DFT results

chalcopyrite AgInSe<sub>2</sub> (I-42d), external pressure of 1.5 GPa by SevenNet-l3i5 (machine-learned potential) => V/N 28.1 Å3/atom; vs expt.: AgInSe2 (I-42d) at ambient pressure: volume 27.27 Å³/atom (diffraction)